Simulation summary

When B3AlP2As2 (Cm) is calculated with PBEsol, the a-axis length is 11.42 angstrom, the b is 3.409 angstrom, the lattice constant c is 6.078 angstrom, the theoretical density is 3.859 g/cm³, the ⟨dNN⟩ is 2.055 angstrom and the β angle of the conventional unit cell is 99.52 deg.
When the Sb_Se defect in SnGe2SeTe2 (P3m1, No. 156) (1 in 4) is calculated with PBE, the a-axis length is 4.212 angstrom, the lattice constant c is 11.14 angstrom, the average nearest-neighbor distance at the 6-coordinate dopant site is 3.017 angstrom and the relative change in mean atomic volume is 0.339 %.
We ran LDA on W (Im-3m) and found that its a-axis length is 3.143 angstrom. Experimentally, it has a = 3.165 Å (powder, X-ray diffraction standard value).
We ran r²SCAN on Sn3Si5 (Pmm2, No. 25) and found that its a-axis length is 4.107 angstrom, its b is 4.147 angstrom and its lattice constant c is 11.82 angstrom.